Volume: theory against experiment

### HgO (Imm2)
| source | value | notes |
|---|---|---|
| PBE+D4 | 17.71 Å³/atom | calculated |
| expt. | 16.13 Å³/atom | diffraction |

### C10H10Br2O2 (Cc)
| source | value | notes |
|---|---|---|
| PET-OMAD-S+D3(BJ) (machine-learned potential) | 10.6 Å³/atom | calculated |
| r2SCAN+rVV10 | 10.76 Å³/atom | calculated |
| DFT (LDA) | 10.05 Å³/atom | calculated |
| expt. | 11.84 Å³/atom | 295 K, diffraction |

### scheelite-type RbTcO4
| source | value | notes |
|---|---|---|
| DFT (PBEsol) | 18.49 Å³/atom | calculated |
| DFT (PBE) | 19.88 Å³/atom | calculated |
| DFT (r2SCAN) | 18.68 Å³/atom | calculated |
| expt. | 18.70 Å³/atom | diffraction |

### C8H9NO6 (P-1)
| source | value | notes |
|---|---|---|
| r2SCAN+rVV10 | 8.86 Å³/atom | calculated |
| expt. | 9.61 Å³/atom | 296 K, diffraction |